First-principles data

PbTaP2Cl (space group Ima2) by PBEsol => formation energy per atom -0.32 eV atom⁻¹
rutile RuO2 by LDA => atomic volume 10.0 Å3/atom; vs experiment: volume = 10.46 Å³/atom (diffraction)
cubic BaPbO3 (space group Pm-3m) by PBE => longitudinal wave velocity of the polycrystalline aggregate 4.784 km/s, speed of sound (shear waves, polycrystal) 2.875 km/s, ΘD (elastic) 368.2 K; vs experiment: BaPbO3 (phase not stated): Debye temperature = 166 K (oxygen-deficient, n-type)
hcp Cu, uniaxially strained by +1% along [11-20] by PBE => calculated bandgap energy 0.00 eV; vs experiment: unstrained Cu (phase not stated): band gap = 0 eV (a metal, no gap)
Hg2TeS (space group Fmmm, No. 69) by PBEsol => atomic volume 25.2 Å3/atom
NbPt3SSe7 (space group Pm, No. 6) by PBE+D3(BJ) => atomic volume 20.4 Å3/atom
Zr2S3Se, two-dimensional crystal by HSE06@PBE => ionisation energy 6.62 eV
PdCo2Ni (space group P4/mmm, No. 123) by PET-OMat-S (machine-learned potential) => bulk modulus K 173 GPa
tetragonal SrZrO3 (space group I4/mcm), +1.2% biaxial strain in the (001) plane by PBEsol => lattice parameter along the a axis 5.813 Å, cell length c 8.282 Å, D_calc 5.384 g/cc, avg. NN distance rNN 2.193 Å, distance from strontium to the closest atom in its first coordination shell 2.612 Å, longest Sr–X distance (X = first-shell neighbor) 2.906 Å; vs experiment: unstrained SrZrO3 (tetragonal perovskite, I4/mcm): density = 5.3 g/cm³ (1173 K, theoretical density); unstrained SrZrO3 (tetragonal, I4/mcm): a = 5.85, c = 8.295 Å (high-temperature form, above 900 C)
CaC2-type SrC2, uniaxially strained by +1.5% along [110] by PBEsol+D4 (remark: without LO-TO splitting) => ω_max(Γ) 1867 cm^-1; vs experiment: unstrained SrC2 (I4/mmm): highest zone-centre phonon = 1847 cm⁻¹ (powder, Raman)
SnSSe, two-dimensional crystal by HSEsol (remark: doubtful) => E_vac − E_CBM 5.16 eV
Sr2ZrTiO6 (space group P4/mmm, No. 123) by PBE0 => calculated minimum direct band gap 4.674 eV
GeSi3 (space group P-6m2), +0.75% biaxial strain in the (11-20) plane by Tersoff (force field) => atomic volume 20.9 Å3/atom
stishovite (SiO2) (space group P42/mnm) by HSE03 => calculated minimum direct band gap 6.952 eV; vs experiment: optical gap = 8.75 eV (single crystal, 290 K, optical absorption threshold)
CaPtGa (space group Pnma, No. 62), uniaxially strained by +1% along [100] by PET-OMat-S (machine-learned potential) => strain energy Es 0.479 meV per atom, uniaxial stress (+ tensile, − compressive) 0.778 GPa
Hf3N4 (space group I-43d, No. 220) by r²SCAN => harmonic mean of the directional hole effective masses 1.276 mₑ
HgZnS2 (space group R3m, No. 160) by PET-OMAD-S (machine-learned potential) (remark: without LO-TO splitting) => ω_max(Γ) 323 cm^-1
HfZrTi2O8 (space group Pmm2, No. 25) by PBE+D3(BJ) (remark: doubtful) => harmonic mean of the directional hole effective masses 1.161 mₑ
Fe2Co3Pd3 (space group P-4m2, No. 115) by PBE => magnetization M 1.52 μB/atom
Cs2MnP2O7 (space group Cc, No. 9) by PBE+U => calculated gap between occupied and unoccupied bands at the sampled k-points (may overestimate the band gap, reported as 0 below 0.1 eV) 3.45 eV
MoReS4 (space group Pm, No. 6), uniaxially strained by +1% along [100] by LDA => atomic volume 16.7 Å3/atom
RuCo3NiSi10 (space group Cm, No. 8), external pressure of 12 GPa by LDA => DOS within ~0.4 eV of EF 0.321 states/eV per atom
Zr2CS MAX phase, (11-20) plane strained biaxially by +1.2% by r²SCAN => perpendicular strain ε⊥ along the (11-20) normal -0.715 %
Ag2CuSn (space group Pmm2, No. 25), (001) plane strained biaxially by +1% by MACE-MPA-0 (machine-learned potential) => strain energy Es 0.904 meV per atom, average of the two in-plane principal stresses (tension taken as positive) 0.801 GPa